Q: What does revTPSS give for D022 NbAl3 (-1.5% uniaxial strain parallel to [100])?
A: The cell volume per atom is 15.6 Å³/atom.

Task: estimate the r2SCAN+rVV10 result for LaRhAsO (P4/nmm).
Answer: cell volume per atom 18.0 Å³/atom

Task: estimate the AM05 result for gold boride (AuB) (P4/nmm).
Answer: cell volume per atom 12.0 Å³/atom

Task: estimate the LDA result for Al3PNSb (P3m1).
Answer: cell volume per atom 18.6 Å³/atom

Task: estimate the LDA result for Ta3ZrW2 (P4/mmm).
Answer: cell volume per atom 17.2 Å³/atom

Task: estimate the r2SCAN result for TlInS2 (R3m).
Answer: cell volume per atom 24.2 Å³/atom
Experiment gives TlInS2 (P63/mmc) a volume of 23.63 Å³/atom (diffraction).

Task: estimate the PBEsol result for ScIrRhGa intermetallic (I-4m2).
Answer: cell volume per atom 14.7 Å³/atom

Task: estimate the PBEsol result for Ta3Ru intermetallic (Cmcm).
Answer: cell volume per atom 16.4 Å³/atom

Task: estimate the HSE06 result for ordered Ta0.5Nb0.5Pd2 (C2/m).
Answer: cell volume per atom 15.5 Å³/atom

Q: What does PET-OMAD-S (machine-learned potential) give for SrCaPt3Zn intermetallic (R3m) (at p = 15 GPa)?
A: The cell volume per atom is 16.9 Å³/atom.

Q: What does HSEsol give for Ga3NPSb (P3m1) (at p = 6 GPa)?
A: The cell volume per atom is 18.1 Å³/atom.

Task: estimate the SOGGA result for HgBe4SSe4 (R3m).
Answer: cell volume per atom 18.2 Å³/atom